| Crystal | Space group | System | Functional | Calculated band gap [eV] | observed |
|---|---|---|---|---|---|
| rhombohedral Te₃MoO₁₂ | R3̄ | - | HSE06@PBE | 3.21 | - |
| tetragonal ordered Ga₀.₄Al₀.₆Sb | I4̄m2 | at 6 GPa | DFT-HSE06 | 1.42 | - |
| orthorhombic MnCdB₄H₁₆ | Cmm2 | on the lattice of MgCdB4H16 | WC | 2.23 | - |
| tetragonal WGeO₄ | P4/mmm | - | AM05 | 0.00 | - |
| tetragonal ReMoO₆ | P4/mmm | on the lattice of CrMoO6 | DFT-PBE | 0.00 | - |
| zinc blende Si₀.₅Ge₀.₅ | F4̄3m | - | DFT-HSE06 | 1.19 | Si0.5Ge0.5 (alloy, amorphous): optical gap 1.45 eV (film, hydrogenated a-Si,Ge:H, about 50 at.% Ge, glow discharge, Tauc plot) |
| trigonal V₃S₄Se₂ | P3̄m1 | +0.5% uniaxial strain along [11-20] | PBE+D3(BJ) | 0.00 | - |
| orthorhombic rubidium niobate | Amm2 | on the lattice of KNbO3 | GW (G0W0@PBE) | 3.08 | - |
| 14H-SiC | P3m1 | +1.5% biaxial strain in the (10-10) plane | PBE+D3 | 1.69 | unstrained SiC (6H): band gap 3.0 eV (approximate value) |
| layered α-lithium aluminium oxide | - | +2.4% biaxial strain in the (0001) plane, other dimensions held | GW (G0W0@PBEsol) | 8.46 | - |
| tetragonal Mg₂GeSiN₄ | I4̄ | at 5 GPa | HSE06@PBE | 4.83 | - |
| tetragonal RuSn₂ | P4₂/mnm | - | DFT-PBE | 0.00 | - |
| hexagonal ordered Sn₀.₅Si₀.₅O₂ | P6̄m2 | on the lattice of GeSiO4 | DFT-HSE06 | 6.05 | - |
| tetragonal MoAl₂ | I4₁/amd | at 2 GPa | DFT (LDA) | 0.00 | MoAl2 (phase not stated) at ambient pressure: band gap 0 eV (metallic, no gap) |
| monoclinic HfZr₂TiN₄ | C2/m | +2% uniaxial strain along [001] | DFT-PBEsol | 0.00 | - |
| hexagonal SbS | P6₃/mmc | - | DFT-PBEsol | 0.00 | - |
| klockmannite cupric selenide | P6₃/mmc | - | optB88-vdW | 0.00 | - |
| hexagonal molybdenum dinitride | P6₃/mmc | - | GW (G0W0@PBE) | 1.53 | - |
| LuSc3Ga2Al2O12 | R3 | +2.4% uniaxial strain along [0001] | revTPSS | 4.23 | - |
| Rb3Cl2Br | P-6m2 | +2.4% uniaxial strain along [0001], other dimensions held | DFT-PBE | 4.11 | - |
| rhombohedral Ag₆AsPS₆ | R3 | - | HSE06@PBE | 1.95 | - |
| HgZn2S2Se | Imm2 | - | DFT-PBEsol | 0.54 | - |
| rhombohedral MgZnSn₂O₆ | R3 | +1.5% biaxial strain in the (0001) plane | DFT-PBE | 1.88 | - |
| CLYC (caesium lithium yttrium chloride) | - | - | GW (G0W0@PBE) | 7.75 | band gap 7.5 eV (estimate from optical spectroscopy) |